Q: What does GGA-PBE give for Sn$_{2}$ZnNi in #164 (under 5 GPa)?
A: The DOS within ~0.2 eV of E$_{F}$ is 0.358 states/eV per atom and the mean Fermi speed is 9.323 10⁵ m/s.

Task: estimate the rVV10 result for GePb$_{3}$C$_{3}$Sn in #156.
Answer: atomic volume 22.2 Å³ per atom

Task: estimate the PBE+D3(BJ) result for ReMo$_{3}$S$_{8}$ in #187 (ε$_{biax}$ = -3% in the (0001) plane).
Answer: atomic volume 16.5 Å³ per atom

Q: What does GGA-PBE give for MnP-type NiSi in Pnma (-1.2% biaxial strain in the (100) plane)?
A: The calculated electronic band gap is 0.00 eV.
When unstrained NiSi (Pnma) is measured, the band gap is 0 eV (a metal, no gap).

Task: estimate the GGA-PBE result for ZnCd$_{2}$O$_{3}$ in #71.
Answer: atomic volume 12.5 Å³ per atom

Task: estimate the r2SCANh result for Cd$_{4}$S$_{3}$Se in #156.
Answer: calculated electronic band gap 1.70 eV

Q: What does GGA-PBE give for Zr$_{3}$GeO$_{8}$ in #121?
A: The atomic volume is 11.2 Å³ per atom.
In experiments on it, the volume is 10.91 Å³/atom (diffraction).

Q: What does vdW-DF-cx give for AlGa$_{5}$As$_{6}$ in #8?
A: The hole eff. mass (directional harmonic avg.) is 0.110 m_0.

Task: estimate the GGA-PBE result for WMo in Cmmm (+1% uniaxial strain along [001]).
Answer: atomic volume 16.1 Å³ per atom

Q: What does GGA-PBE give for Ge3Si3N8 in P-6?
A: The formation energy per atom is -0.52 eV per atom.

Q: What does GGA-PBE give for TaSbO5 in Pm?
A: The calculated electronic band gap is 1.28 eV.

Q: What does PBE+D3(BJ) give for Ga$_{3}$LuO$_{6}$ in #8 (ε$_{biax}$ = -1.2% in the (010) plane)?
A: The electron effective mass m* is 0.26 m_0.

Task: estimate the GGA-PBEsol result for SiGe in P63/mmc.
Answer: DOS within ~0.2 eV of E$_{F}$ 0.367 states/eV per atom, Hill shear modulus 28.40 GPa, Hill-averaged Young's modulus 76.36 GPa, E − E(P3m1) 252.9 meV atom⁻¹, Hill-averaged Poisson ratio 0.344 and polycrystalline longitudinal sound velocity 5.047 km/s

Task: estimate the GGA-PBE result for Co$_{16}$Nb$_{6}$Si$_{7}$ G phase.
Answer: magnetic moment 0.00 μB/atom

Q: What does MS2 give for GaScSi$_{2}$O$_{7}$ in #5?
A: The calculated smallest valence-to-conduction band gap at the same k-point is 4.574 eV.

Q: What does BLYP give for SnCdSiGeO$_{7}$ in #1?
A: The calculated electronic band gap is 2.33 eV.